First-principles data

compound & space group & case & method & remark & result & observed \\
\hline
hafnium nitride (Hf$_8$N$_5$) & P$\bar{4}$m2 & uniaxial strain ∥ [001]: +1.2% & DFT (r2SCAN) & doubtful & strain energy E$_s$ 1.703 meV/atom & - \\
cobalt nickel germanide (Co$_3$NiGe$_4$) & R3 & (0001) biaxial strain, ε = -0.8% & DFT (LDA) & - & cell volume per atom 11.6 Å3/atom & - \\
hafnium titanium tantalum silicide (HfTi$_2$TaSi$_4$) & Pmmm & at 4 GPa & DFT (r2SCAN) & - & a 3.622 angstrom; unit-cell parameter b 4.465 angstrom; unit cell dimension c 7.496 angstrom; ρ$_{calc}$ 7.775 g/cm3; avg. NN distance r$_{NN}$ 2.582 angstrom; shortest bond length from Si to its first coordination sphere 2.549 angstrom & - \\
AlB$_3$N$_4$ & P$\bar{6}$m2 & at 2 GPa & GFN1-xTB (tight binding) & - & cell volume per atom 10.8 Å3/atom & - \\
Ga4SeS3 & P3m1 & - & PBE+D3(BJ) & - & calculated smallest valence-to-conduction band gap at the same k-point 1.393 eV & - \\
chromium titanium niobium nitride (CrTiNbN$_3$) & P3m1 & - & PET-OMat-S (machine-learned potential) & - & G$_{VRH}$ 124.7 GPa; Hill-averaged Young's modulus 322.9 GPa; C11 437.7 GPa; C12 195.1 GPa; C13 189.1 GPa; C33 352.8 GPa & - \\
SiGe & Imm2 & -2% biaxial strain in the (001) plane & GFN1-xTB (tight binding) & without LO-TO splitting & top zone-centre optical mode 456 cm^-1 & Si0.5Ge0.5 (diamond-type random alloy, Fd-3m): highest zone-centre phonon = 490 cm⁻¹ (film, 300 K, Raman scattering) \\
LaIn$_3$ intermetallic & Pm$\bar{3}$m & - & DFT-PBE & - & lowest ω$_{opt}$(Γ) (< 0 if imaginary) 65.80 cm^-1 & - \\
titanium vanadium niobium oxide (TiV$_2$NbO$_8$) & Pm & uniaxial strain ∥ [001]: +1.5% & PET-OMat-S (machine-learned potential) & doubtful: it relaxed to a cell whose proportions differ from the given one's by over 8% & cell volume per atom 18.0 Å3/atom & - \\
ilmenite-type LiNbO3 & R-3 & - & DFT-PBEsol & - & calculated smallest valence-to-conduction band gap at the same k-point 3.910 eV & LiNbO3 (R3c): smallest direct gap = 4.12 eV (optical absorption) \\
cubic Laves phase SrPd2 & Fd-3m & - & PET-OMAD-S (machine-learned potential) & - & cell volume per atom 19.6 Å3/atom & volume = 19.77 Å³/atom (diffraction) \\
Hg$_2$STe & R3m & - & MACE-MPA-0 (machine-learned potential) & - & lowest ω$_{opt}$(Γ) (< 0 if imaginary) 23.06 cm^-1 & - \\
RuCoAl2 & Fm-3m & - & DFT-PBEsol & doubtful: it includes the strain energy of another functional's geometry & formation enthalpy -0.62 eV per atom & - \\
Fe9Ga2Al & I4/mmm & - & PET-OMat-S (machine-learned potential) & - & bulk modulus B$_0$ 114 GPa & - \\
hafnium molybdenum nitride (HfMoN$_2$) & P$\bar{3}$m1 & (0001) biaxial strain, ε = -1% & DFT (LDA) & - & average v$_F$ 3.968 10⁵ m/s; strain energy E$_s$ 4.210 meV/atom; mean biaxial stress (tension positive) -6.439 GPa & - \\
Lu4O3S3 & Cm & - & DFT-PBE & - & cell volume per atom 20.5 Å3/atom & - \\
erbium niobium indium carbide (ErNbInC) & P6$_3$mc & - & DFT (r2SCAN) & - & formation enthalpy -0.66 eV per atom & - \\
GeSi$_2$ & P3m1 & uniaxially strained by -3% along [0001], zero transverse strain & PET-OMat-S (machine-learned potential) & - & strain energy E$_s$ 10.34 meV/atom; longitudinal stress in uniaxial tension (+) or compression (−) -5.267 GPa & - \\
β-tin Si & I4$_1$/amd & ε$_{biax}$ = +2% in the (001) plane, all other strains zero & GFN1-xTB (tight binding) & - & calculated bandgap 0.00 eV & unstrained Si (crystalline, Fd-3m): band gap = 1.1 eV \\
chromium niobium nitride (CrNbN$_2$) & P4/mmm & uniaxial strain ∥ [001]: +1.6% & DFT-PBEsol & - & net spin moment 0.58 μ_B/atom & - \\
tungsten molybdenum nitride (WMo$_2$N$_3$) & P$\bar{3}$m1 & (0001) biaxial strain, ε = -1.6% & DFT-PBEsol & - & calculated bandgap 0.00 eV & - \\
CdGeS$_2$ & I4/mcm & (001) biaxial strain, ε = +3.6% & revTPSS & - & calculated bandgap 0.00 eV & - \\
CoNi4Si10 & Immm & -1% biaxial strain in the (100) plane & GFN1-xTB (tight binding) & - & cell volume per atom 14.5 Å3/atom & - \\
rocksalt HfN & Fm$\bar{3}$m & (001) biaxial strain, ε = -0.5% & DFT-PBEsol & - & electronic density of states near the Fermi level (within about 0.2 eV) 0.298 states/eV per atom; average v$_F$ 11.00 10⁵ m/s; strain energy E$_s$ 1.373 meV/atom; mean biaxial stress (tension positive) -3.768 GPa & - \\